DFT results

PBE gives Pb3CdSSe3 [R3m] (+2% biaxial strain in the (0001) plane) a hole mass (harmonic mean over directions) of 0.223 m_e, an energy relative to the unstrained cell of 5.210 meV/atom and a mean in-plane stress, positive in tension of 1.468 GPa.
r²SCAN predicts that orthorhombic PdNiSi$_2$ [Pmc2$_1$, no. 26] (+2% uniaxial strain along [001]) has a density of states within about 0.2 eV of the Fermi level of 0.275 states/eV per atom.
rev-vdW-DF2 predicts that monoclinic SnGe$_3$Se$_4$ [Pm, no. 6] (-3.6% uniaxial strain along [010], other dimensions held) has a mean distance to the nearest neighbour of 2.604 Å, a shortest distance from Ge to its first shell of neighbours of 2.570 Å and a longest distance from Ge to its first shell of neighbours of 2.632 Å.
PBEsol predicts that AgCuO [Cmme] (at 10 GPa) has a longest distance from O to its first shell of neighbours of 1.817 Å and a change in volume of -15.42 %.
PBE gives B6P [R-3m] (+0.5% uniaxial strain along [0001]) an energy relative to the unstrained cell of 0.247 meV/atom and a uniaxial stress, positive in tension of 1.916 GPa.
PBE predicts that trigonal Mg$_8$S$_7$Se [P3m1, no. 156] has a hole mass (harmonic mean over directions) of 0.730 m_e.
LDA predicts that ZnFeO2 [P4/mmm] (on the lattice of CdFeO2) has a net magnetic moment of 0.76 μB/atom.
PBE gives rhombohedral Sb$_3$Al$_2$N$_2$P$_3$ [R3m, no. 160] (at 2.5 GPa) a density of states within about 0.2 eV of the Fermi level of 0.284 states/eV per atom.
PBEsol predicts that rhombohedral In$_2$ScAl$_2$N$_5$ [R3m, no. 160] has a computed band gap of 1.14 eV.
PBEsol gives Co3NiSi8 [Cmmm] a lattice constant a of 7.519 Å, a lattice constant b of 10.65 Å, a lattice constant c of 3.764 Å, a density of 5.069 g/cm³ and a mean distance to the nearest neighbour of 2.294 Å.
PET-OMAD-S (machine-learned potential) gives monoclinic NbSi$_3$C$_2$Ge$_2$ [Cm, no. 8] a shear modulus (Hill average) of 75.11 GPa, a Young's modulus (Hill average) of 190.0 GPa, a Poisson's ratio (Hill average) of 0.265, a longitudinal speed of sound in a polycrystal of 6.823 km/s, a transverse speed of sound in a polycrystal of 3.857 km/s and an elastic Debye temperature of 526.9 K.
PBE predicts that orthorhombic HfW$_2$TiO$_8$ [Cmm2, no. 35] (+0.75% biaxial strain in the (001) plane) has a volume of 11.7 Å³/atom.
HSEsol predicts that rhombohedral Ba$_2$SnTiO$_6$ [R$\bar{3}$m, no. 166] (on the lattice of Pb2SnTiO6) has a computed smallest direct gap of 4.488 eV.
PBEsol gives rhombohedral Cd$_2$Zn$_3$S$_4$Se [R3m, no. 160] a mean electron effective mass of 0.12 m_e.
HSE06@PBE predicts that InGa3Al2N6 [Cm] (+2% biaxial strain in the (001) plane, other dimensions held) has a computed band gap of 2.67 eV.
PBE predicts that CsRbZrCl6 [F-43m] (remark: doubtful) has a hole mass (harmonic mean over directions) of 2.187 m_e.
PBE predicts that monoclinic CrAlB$_3$ [Cm, no. 8] (remark: doubtful) has a density of states within about 0.2 eV of the Fermi level of 0.165 states/eV per atom.
PBE predicts that orthorhombic Ga$_3$AlP$_2$Sb$_2$ [Pmm2, no. 25] has a volume of 25.2 Å³/atom.
PW91 predicts that hexagonal LaCrGe$_3$ [P6$_3$/mmc, no. 194] (-3% biaxial strain in the (0001) plane) has a computed band gap of 0.00 eV. Measurements on unstrained LaCrGe3 (hexagonal, P63/mmc) find a band gap of 0 eV (metallic, no gap).
r²SCAN gives 2H-Ge (at 1.5 GPa) a volume of 22.4 Å³/atom. Measurements on Ge (Fd-3m) at ambient pressure find a volume of 22.63 Å³/atom (298 K, diffraction).
PBEsol predicts that ZrTi2PdSi4 [Pm] (+1.5% uniaxial strain along [010]) has a longest distance from Ti to its first shell of neighbours of 2.779 Å and a mean transverse strain of -0.617 %.
r²SCAN predicts that yellow TlI has a density of 6.836 g/cm³, a mean distance to the nearest neighbour of 3.346 Å, a lattice constant a of 4.671 Å, a lattice constant b of 13.10 Å, a lattice constant c of 5.258 Å and a mean distance from the Tl site to its 7 nearest neighbours of 3.606 Å. In experiments on TlI (Cmcm), the density is 7098 kg/m³ (288 K) and a = 4.582, b = 12.92, c = 5.251 Å (diffraction, on the paper's own axes).
HSE06@PBE predicts that cubic MgCdGa$_4$O$_8$ [F$\bar{4}$3m, no. 216] has a computed band gap of 3.88 eV.
PBE+D3(BJ) gives BiSbSe2Te [R3m] a lattice constant a of 4.168 Å, a lattice constant c of 28.79 Å, a density of 7.085 g/cm³ and a mean distance to the nearest neighbour of 2.907 Å. Experimentally, BiSbSe2Te (R3m) has a = 4.16, c = 29.41 Å (powder XRD of crushed crystals).